{"compound": "wurtzite AlSb", "space_group": "P6_3mc", "method": "AM05", "volume [Å³/atom]": 30, "expt.": "AlSb (F-43m): volume 28.86 Å³/atom (diffraction)"}
{"compound": "trigonal Pb2SnS2Te", "space_group": "P-3m1", "system": "pressurized to 6 GPa", "method": "DFT-r2SCAN", "volume [Å³/atom]": 26}
{"compound": "cubic Ni2CuSb", "space_group": "Fm-3m", "method": "DFT-r2SCAN", "volume [Å³/atom]": 13}
{"compound": "PtZn2In", "space_group": "I-4m2", "method": "r²SCAN+SOC", "volume [Å³/atom]": 16}